SnSTe (space group I212121) (-3% uniaxial strain along [100]) was studied in LDA (remark: doubtful: it relaxed to a cell whose proportions differ from the given one's by over 8%; without LO-TO splitting), where its top zone-centre optical mode equals 318 1/cm.

Within r2SCAN, Mg2Zn3S4Te (space group R3m, no. 160) (under biaxial strain of -1.5% in the (0001) plane) (remark: without LO-TO splitting) is found to have a top zone-centre optical mode of 408 1/cm.

ScHfZr3 (space group Cm, no. 8) was studied in PET-OMat-S (machine-learned potential) (remark: without LO-TO splitting), where its top zone-centre optical mode equals 186 1/cm.

BaRu2GeAs (space group I4mm) was studied in PET-OMat-S (machine-learned potential) (remark: without LO-TO splitting), where its top zone-centre optical mode equals 269 1/cm.

Within SG4, LaPtTe (space group P-6m2, no. 187) (remark: without LO-TO splitting) is found to have a top zone-centre optical mode of 187 1/cm.

TiSi5C6 (space group P3m1) was studied in r2SCAN (remark: without LO-TO splitting), where its top zone-centre optical mode equals 917 1/cm.

BeCdSeTe (space group Pmm2) was studied in PBEsol (remark: without LO-TO splitting), where its top zone-centre optical mode equals 463 1/cm.

Co3Zn (space group P4/mmm, no. 123) was studied in rev-vdW-DF2 (remark: without LO-TO splitting), where its top zone-centre optical mode equals 269 1/cm.

IrSF (space group P3m1) (at 4 GPa) was studied in PBEsol+D3(BJ)-ATM+SOC (remark: without LO-TO splitting), where its top zone-centre optical mode equals 476 1/cm.

Within MACE-MPA-0 (machine-learned potential), MoAs2 (space group P-6m2, no. 187) (in the CrAs2 lattice) (remark: doubtful: it relaxed to a cell whose proportions differ from the given one's by over 8%; without LO-TO splitting) is found to have a top zone-centre optical mode of 363 1/cm.

galena (PbS) (space group Fm-3m, no. 225) (ε_[110] = -0.5%, uniaxial) was studied in HSE06 (remark: without LO-TO splitting), where its top zone-centre optical mode equals 45 1/cm. Experimentally, unstrained PbS (Fm-3m) has a highest zone-centre phonon of 65.04 cm⁻¹ (300 K, zone-centre TO phonon).

ScTe (space group P63/mmc, no. 194) was studied in PBEsol (remark: without LO-TO splitting), where its top zone-centre optical mode equals 232 1/cm.

Within HSE06, tetragonal MoO2 (remark: without LO-TO splitting) is found to have a top zone-centre optical mode of 592 1/cm. In experiments on MoO2 (monoclinic, P21/c), the highest zone-centre phonon is 740 cm⁻¹ (film, Raman spectroscopy).

Y6MoO12 (space group R-3, no. 148) (ε_[11-20] = -1.5%, uniaxial) was studied in PBEsol (remark: without LO-TO splitting), where its top zone-centre optical mode equals 750 1/cm.

HfZn (space group P4/nmm, no. 129) was studied in SOGGA (remark: without LO-TO splitting), where its top zone-centre optical mode equals 185 1/cm.

YVS4 (space group P-1) (at 1 GPa) was studied in PET-OMat-S+D3(BJ) (machine-learned potential) (remark: without LO-TO splitting), where its top zone-centre optical mode equals 533 1/cm.